3R-MoS2 / GLLB-SC / theoretical smallest valence-to-conduction band gap at the same k-point: 2.080 eV
orthorhombic AgNO2 (Imm2, orthorhombic), nanosheet, 2 layers thick / optB86b-vdW / theoretical smallest valence-to-conduction band gap at the same k-point: 1.699 eV
cubic CdF2, (111)-oriented surface, 15.9 Å thick film / HSE06@PBE / theoretical smallest valence-to-conduction band gap at the same k-point: 5.303 eV; vs experimental value: bulk CdF2 (Fm-3m): smallest direct gap 8.4 eV
Cd2SSe (P3m1), (11-20) surface, 8.4 Å film / HSE06@PBE / theoretical smallest valence-to-conduction band gap at the same k-point: 2.574 eV
rhombohedral Sr2Cl2BrI (R3m, rhombohedral), (11-20)-oriented surface, 4.8 Å thick film / HSE06@PBE / theoretical smallest valence-to-conduction band gap at the same k-point: 5.067 eV
In2NP, (100) thin film, thickness: approx. 8 Å, indexing: ordered cell / PBE+D3(BJ) / theoretical smallest valence-to-conduction band gap at the same k-point: 0.944 eV
rock-salt AgCl (Fm-3m), (001) surface, 13.6 Å film / HSE06@PBE / theoretical smallest valence-to-conduction band gap at the same k-point: 3.863 eV; vs experimental value: bulk AgCl (Fm-3m): smallest direct gap 5.15 eV (single crystal, direct transition at zone centre)
trigonal ordered AlAs0.5Sb0.5 (P3m1, trigonal), (11-20)-oriented surface, 4.2 Å thick film / DFT-PBEsol / theoretical smallest valence-to-conduction band gap at the same k-point: 1.819 eV
anti-K2NiF4-type Bi2Ca4O / DFT (r2SCAN) / theoretical smallest valence-to-conduction band gap at the same k-point: 1.442 eV
ZnCdO2, (110) film, about 9 Å thick ({100} on the underlying cubic axes), with Ca for the outermost Cd / HSE03 / theoretical smallest valence-to-conduction band gap at the same k-point: 2.435 eV
orthorhombic InScYN3 (Imm2, orthorhombic), (010)-oriented surface, 9.4 Å thick film / DFT-PBEsol / theoretical smallest valence-to-conduction band gap at the same k-point: 1.380 eV
orthorhombic Ga3PAs2 (Imm2, orthorhombic), (100)-oriented surface, 4.0 Å thick film / revPBE / theoretical smallest valence-to-conduction band gap at the same k-point: 1.972 eV
rhombohedral ordered InP0.5Sb0.5 (R3m, rhombohedral), (11-20)-oriented surface, 8.9 Å thick film / DFT (LDA) / theoretical smallest valence-to-conduction band gap at the same k-point: 0.989 eV
rhombohedral ordered GaSe0.5S0.5 (R3m, rhombohedral), nanosheet, 1L / HSE06@PBE / theoretical smallest valence-to-conduction band gap at the same k-point: 3.048 eV
rock-salt NaF (Fm-3m), (001) surface, 4.5 Å film / DFT (LDA) / theoretical smallest valence-to-conduction band gap at the same k-point: 5.839 eV; vs experimental value: bulk NaF (Fm-3m): band gap 11.5 eV (approximate)
zinc-blende AlP (F-43m, cubic) / PBE0@PBE / theoretical smallest valence-to-conduction band gap at the same k-point: 4.819 eV; vs experimental value: smallest direct gap 3.62 eV (experimental value from Madelung's handbook)
hexagonal CaKCO3F (P-6m2, hexagonal) / hybrid DFT (HSE06) / theoretical smallest valence-to-conduction band gap at the same k-point: 6.078 eV
trigonal GaInNAs (P3m1, trigonal), (11-20)-oriented surface, 7.4 Å thick film / RPBE / theoretical smallest valence-to-conduction band gap at the same k-point: 0.542 eV
2H-AlCuO2, (11-20)-oriented surface, 7.2 Å thick film / hybrid DFT (HSE06) / theoretical smallest valence-to-conduction band gap at the same k-point: 2.928 eV
rhombohedral Al2O3 (R3m, rhombohedral), (11-20)-oriented surface, 6.0 Å thick film / DFT (r2SCAN) / theoretical smallest valence-to-conduction band gap at the same k-point: 4.845 eV; vs experimental value: bulk Al2O3 (R-3c): band gap 8.8 eV
orthorhombic Ag3PS4 (Pmn2_1, orthorhombic) / LAK / theoretical smallest valence-to-conduction band gap at the same k-point: 1.944 eV; vs experimental value: band gap 2.43 eV (powder, diffuse reflectance)
tetragonal LaOI (P4/nmm, tetragonal), nanosheet, 2 layers thick / vdW-DF-cx / theoretical smallest valence-to-conduction band gap at the same k-point: 3.305 eV; vs experimental value: bulk LaOI (P4/nmm): optical gap 4.82 eV (powder, diffuse reflectance edge)
BiSbBr6 (R3) / PBE0@PBE / theoretical smallest valence-to-conduction band gap at the same k-point: 3.791 eV
trigonal ordered ZnS0.5Te0.5 (P3m1, trigonal) / HSE06@PBE / theoretical smallest valence-to-conduction band gap at the same k-point: 1.122 eV
trigonal Al3In3SbP2As3 (P31m, trigonal), (10-10)-oriented surface, 12.4 Å thick film / DFT-PBE / theoretical smallest valence-to-conduction band gap at the same k-point: 1.302 eV
LaB5C (P4mm), (110) surface, 5.9 Å film / r2SCAN+SOC / theoretical smallest valence-to-conduction band gap at the same k-point: 0.713 eV
Al5GaN6 (P31m) / HSE06@PBE / theoretical smallest valence-to-conduction band gap at the same k-point: 5.132 eV
InAl3N4 (P3m1) / HSEsol / theoretical smallest valence-to-conduction band gap at the same k-point: 2.559 eV
rhombohedral InS (R3m, rhombohedral), nanosheet, 1L / HSE06@PBE / theoretical smallest valence-to-conduction band gap at the same k-point: 2.717 eV; vs experimental value: bulk InS (β, orthorhombic): smallest direct gap 2.58 eV
anti-PbCl2-type Rb2S, (010)-oriented surface, 10.1 Å thick film / PBE0@PBE / theoretical smallest valence-to-conduction band gap at the same k-point: 3.137 eV
Cs2GeCl6 (Fm-3m), (111) surface, 11.4 Å film / DFT (LDA) / theoretical smallest valence-to-conduction band gap at the same k-point: 2.080 eV
monoclinic SnCdO3 (C2/m, monoclinic) / HSE06@PBE / theoretical smallest valence-to-conduction band gap at the same k-point: 2.289 eV; vs experimental value: SnCdO3 (Pnma): optical gap 3.0 eV (at an unstated temperature)